LDA predicts that Au2LiN (P4/mmm) (remark: without LO-TO splitting) has a highest zone-center phonon frequency of 741 cm⁻¹. MACE-MPA-0 (machine-learned potential) gives HfNbO4 (P4/mmm) (remark: without LO-TO splitting) a highest zone-center phonon frequency of 625 cm⁻¹. PBEsol gives O4SiZr (F-43m) (remark: without LO-TO splitting) a highest zone-center phonon frequency of 1049 cm⁻¹. When O4SiZr (zircon, tetragonal, I41/amd) is measured, the highest zone-centre phonon is 1008 cm⁻¹ (Raman spectroscopy). PET-MAD-S 1.6 (machine-learned potential) predicts that LaYO3 (P3m1) (+1% biaxial strain in the (0001) plane) (remark: without LO-TO splitting) has a highest zone-center phonon frequency of 483 cm⁻¹. PET-OMAD-S (machine-learned potential) gives AsGa3NP (P3m1) (remark: without LO-TO splitting) a highest zone-center phonon frequency of 551 cm⁻¹. r2SCAN+rVV10 predicts that 1T-TiTe2 (P-3m1) (remark: without LO-TO splitting) has a highest zone-center phonon frequency of 272 cm⁻¹. PBE predicts that AlGaIn2O6 (P-6m2) (remark: without LO-TO splitting) has a highest zone-center phonon frequency of 701 cm⁻¹. PBEsol gives Ca2VN3 (C2/c) (+1.5% biaxial strain in the (001) plane) (remark: without LO-TO splitting) a highest zone-center phonon frequency of 920 cm⁻¹. MEAM (force field) predicts that hexagonal close-packed Rh (4.5 GPa) (remark: without LO-TO splitting) has a highest zone-center phonon frequency of 329 cm⁻¹. PBEsol predicts that MgSiO3 (R3c) (remark: without LO-TO splitting) has a highest zone-center phonon frequency of 831 cm⁻¹. In the lab, MgSiO3 (R-3) shows a highest zone-centre phonon of 802 cm⁻¹ (powder, 293 K, Raman spectroscopy). PBEsol gives Ge5Si3 (P3m1) (remark: without LO-TO splitting) a highest zone-center phonon frequency of 472 cm⁻¹. PBE predicts that zincblende AsGa (+2% axial strain along [111] at fixed cross-section) (remark: without LO-TO splitting) has a highest zone-center phonon frequency of 251 cm⁻¹. When unstrained AsGa (F-43m) is measured, the highest zone-centre phonon is 269.1 cm⁻¹ (polycrystal, 295 K, micro-Raman). PET-MAD-S 1.6 (machine-learned potential) predicts that C2MoSi (P3m1) (remark: without LO-TO splitting) has a highest zone-center phonon frequency of 809 cm⁻¹. PBEsol gives B20 RuGe (P213) (+0.75% biaxial strain in the (001) plane) (remark: without LO-TO splitting) a highest zone-center phonon frequency of 300 cm⁻¹. MACE-MPA-0 (machine-learned potential) gives GeS4Si (P2_1) (remark: without LO-TO splitting) a highest zone-center phonon frequency of 455 cm⁻¹. LDA predicts that Li2BiH5 (I4/m) (remark: without LO-TO splitting) has a highest zone-center phonon frequency of 1529 cm⁻¹. optB88-vdW gives AgZn (Pm-3m) (on the lattice of HfZn) (remark: without LO-TO splitting) a highest zone-center phonon frequency of 106 cm⁻¹. rSCAN predicts that diamond cubic Si (remark: without LO-TO splitting) has a highest zone-center phonon frequency of 518 cm⁻¹. Measurements on Si (Fd-3m) find a highest zone-centre phonon of 520 cm⁻¹ (diamond cubic, single crystal, micro-Raman). PBE gives tetragonal STl (I4/mcm) (lattice parameters set to TlSe values) (remark: without LO-TO splitting) a highest zone-center phonon frequency of 272 cm⁻¹. MACE-MPA-0 (machine-learned potential) predicts that CaMgS2 (R-3m) (lattice parameters set to SrMgS2 values) (remark: without LO-TO splitting) has a highest zone-center phonon frequency of 282 cm⁻¹. PBE gives Mg4SeTe3 (P3m1) (under biaxial strain of -0.75% in the (0001) plane) (remark: without LO-TO splitting) a highest zone-center phonon frequency of 296 cm⁻¹. MACE-MPA-0 (machine-learned potential) predicts that AsInO6Pb2 (P4/mmm) (remark: without LO-TO splitting) has a highest zone-center phonon frequency of 720 cm⁻¹. PBE gives rocksalt NZr (Fm-3m) (remark: without LO-TO splitting) a highest zone-center phonon frequency of 480 cm⁻¹. PET-OMAD-S (machine-learned potential) predicts that SbY (Fm-3m) (lattice parameters set to ScSb values) (remark: without LO-TO splitting) has a highest zone-center phonon frequency of 215 cm⁻¹.